Calculated properties

Q: What does DFT-PBEsol give for ScGa2 (No. 63)?
A: The cell volume per atom is 17.8 A^3/atom.
When ScGa2 (Imma) is measured, the volume is 18.06 Å³/atom (diffraction).

Task: estimate the DFT-r2SCAN result for NbNi2 (No. 71) ((001) biaxial strain, ε = +1.2%).
Answer: cell volume per atom 13.0 A^3/atom

Q: What does PET-OMat-S (machine-learned potential) give for W2Au3Zn (No. 123)?
A: The cell volume per atom is 16.5 A^3/atom.

Q: What does DFT (LDA) give for epsilon-FeSi-type nickel monosilicide?
A: The cell volume per atom is 10.9 A^3/atom.
Experimentally, NiSi (Pnma) has a volume of 12.09 Å³/atom (diffraction).

Task: estimate the DFT-r2SCAN result for PdNiAuIn (No. 47) ((001) biaxial strain, ε = -3%).
Answer: cell volume per atom 15.1 A^3/atom

Q: What does SevenNet-l3i5 (machine-learned potential) give for InLaPt2Al2 (No. 164)?
A: The cell volume per atom is 20.3 A^3/atom.

Q: What does DFT-HSE06 give for ordered Ga0.5Al0.5O (No. 166) (-2.4% axial strain in the [1-100] direction)?
A: The cell volume per atom is 10.1 A^3/atom.

Task: estimate the DFT-PBEsol result for CdInPS (No. 160) (-2.4% axial strain in the [0001] direction).
Answer: cell volume per atom 24.8 A^3/atom

Q: What does DFT-PBEsol give for ScPt5Si (No. 123)?
A: The cell volume per atom is 15.4 A^3/atom.

Task: estimate the r2SCAN+D3(BJ)-ATM result for MgCd5S2Te4 (P3m1) (at 1.5 GPa).
Answer: cell volume per atom 30.1 A^3/atom

Task: estimate the DFT-PBEsol result for MoTi2Al (No. 225).
Answer: cell volume per atom 15.5 A^3/atom

Task: estimate the DFT-HSE06 result for ordered Na0.5Li0.5CaAs0.5P0.5 (No. 6).
Answer: cell volume per atom 25.2 A^3/atom

Task: estimate the DFT (LDA) result for ordered Cd0.5Hg0.25Zn0.25S (No. 115).
Answer: cell volume per atom 22.7 A^3/atom

Q: What does SevenNet-l3i5 (machine-learned potential) give for YNi (No. 221)?
A: The cell volume per atom is 19.7 A^3/atom.
In experiments on YNi (Pnma), the volume is 20.34 Å³/atom (diffraction).

Task: estimate the DFT (LDA) result for ordered In0.5Ga0.5S0.5Te0.25Se0.25 (No. 6).
Answer: cell volume per atom 23.4 A^3/atom

Task: estimate the GFN1-xTB (tight binding) result for ordered In0.75Al0.25N (No. 160).
Answer: cell volume per atom 16.1 A^3/atom

Q: What does DFT-PBEsol give for NbTiSi2 (No. 31)?
A: The cell volume per atom is 14.8 A^3/atom.

Task: estimate the DFT-r2SCAN result for HfCoGe2Si2 (No. 160).
Answer: cell volume per atom 16.0 A^3/atom

Q: What does DFT-r2SCAN give for CsRbGeBr4 (I4mm) (-1% biaxial strain in the (110) plane)?
A: The cell volume per atom is 37.5 A^3/atom.

Q: What does DFT-PBEsol give for MgIn2SnAs4 (No. 121) (under an applied pressure of 0.5 GPa)?
A: The cell volume per atom is 27.6 A^3/atom.

Q: What does DFT-r2SCAN give for ordered Hg0.5Zn0.5Se0.5Te0.5 (No. 156)?
A: The cell volume per atom is 29.0 A^3/atom.

Task: estimate the DFT-r2SCAN result for SrMgO2 (No. 129).
Answer: cell volume per atom 13.7 A^3/atom

Task: estimate the optB86b-vdW result for ordered Hg0.5Zn0.5S0.25Te0.75 (No. 6) (under an applied pressure of 2 GPa).
Answer: cell volume per atom 28.5 A^3/atom

Q: What does DFT-r2SCAN give for NbMo (No. 38)?
A: The cell volume per atom is 16.7 A^3/atom.

Q: What does r2SCAN+rVV10 give for Au8Sn (No. 139)?
A: The cell volume per atom is 17.8 A^3/atom.

Q: What does r2SCAN-L give for TiVAl6 (No. 123)?
A: The cell volume per atom is 14.9 A^3/atom.

Q: What does PET-MAD-S 1.6 (machine-learned potential) give for hcp hafnium ((10-10) biaxial strain, ε = -0.5%)?
A: The cell volume per atom is 22.4 A^3/atom.
When unstrained Hf (P63/mmc) is measured, the volume is 22.38 Å³/atom (diffraction).

Q: What does rev-vdW-DF2 give for MgInCl3 (No. 221)?
A: The cell volume per atom is 24.5 A^3/atom.

Task: estimate the bond-order (force field) result for CdZn2Te3 (Cc) (+0.75% biaxial strain in the (001) plane).
Answer: cell volume per atom 29.7 A^3/atom

Q: What does MACE-MPA-0 (machine-learned potential) give for orthorhombic perovskite potassium niobium oxide ((001) biaxial strain, ε = +1.2%)?
A: The cell volume per atom is 14.0 A^3/atom.
As measured, unstrained KNbO3 (Amm2) has a volume of 12.94 Å³/atom (diffraction).

Task: estimate the DFT-PBEsol result for In2STe2 (No. 44).
Answer: cell volume per atom 32.1 A^3/atom

Task: estimate the DFT-PBEsol result for NaLiZrSe3 (No. 12) ((001) biaxial strain, ε = +1.6%).
Answer: cell volume per atom 22.2 A^3/atom